We ran SevenNet-l3i5 (machine-learned potential) on cadmium monosulfide (CdS) (space group P6_3mc) ((10-10)-plane biaxial strain: +1%) and found that its average volume per atom is 26.4 Å^3/atom. When unstrained CdS (F-43m) is measured, the volume is 24.81 Å³/atom (diffraction).

When NaGe2N3 (space group Cmc2_1) (-0.75% uniaxial strain parallel to [010]) is calculated with r²SCAN+D3(BJ)-ATM, the average volume per atom is 12.0 Å^3/atom.

When trigonal Te (space group P3221) is calculated with r²SCAN+D3(BJ), the average volume per atom is 34.2 Å^3/atom. When it is measured, the volume is 33.77 Å³/atom (diffraction).

When Ni2GeSi (space group Pmn2_1) is calculated with DFT (PBE), the average volume per atom is 13.0 Å^3/atom.

We ran DFT (PBEsol) on Cu2CoPtAl4 (space group Cmmm) (-1% biaxial strain in the (100) plane) and found that its average volume per atom is 12.8 Å^3/atom.

When GeSi2O6 (space group C222) ((001)-plane biaxial strain: +0.75%) is calculated with rigid-ion Morse (force field), the average volume per atom is 15.0 Å^3/atom.

We ran DFT-LDA on orthorhombic lanthanum scandium oxide (space group Pnma) and found that its average volume per atom is 12.8 Å^3/atom. Experiment gives it a volume of 13.31 Å³/atom (diffraction).

When TiZrO4 (space group P-4m2) is calculated with DFT (PBEsol), the average volume per atom is 10.4 Å^3/atom.

We ran PBE+U on Eu2Mo2Ni15 (space group R-3m) and found that its average volume per atom is 13.4 Å^3/atom.

We ran DFT (PBE) on elpasolite Cs2NaLaCl6 (space group Fm-3m) and found that its average volume per atom is 34.7 Å^3/atom.

When L12 Pt3Mn is calculated with DFT (PBE), the average volume per atom is 15.2 Å^3/atom. In the lab, it shows a volume of 14.80 Å³/atom (diffraction).

When GdGa3O6 (space group Cm) is calculated with MACE-MPA-0 (machine-learned potential), the average volume per atom is 12.6 Å^3/atom.

We ran MS2 on Sc8YInN10 (space group P-1) and found that its average volume per atom is 11.9 Å^3/atom.

When TaGaSi (space group P3_212) is calculated with PET-OMat-S (machine-learned potential), the average volume per atom is 15.7 Å^3/atom.

When LiIrAl2 (space group Fm-3m) is calculated with DFT (PBE), the average volume per atom is 13.8 Å^3/atom. As measured, LiIrAl2 (Fm-3m) has a volume of 13.54 Å³/atom (diffraction).

We ran DFT (PBEsol) on Sn2GeSi5 (space group Pm) and found that its average volume per atom is 24.1 Å^3/atom.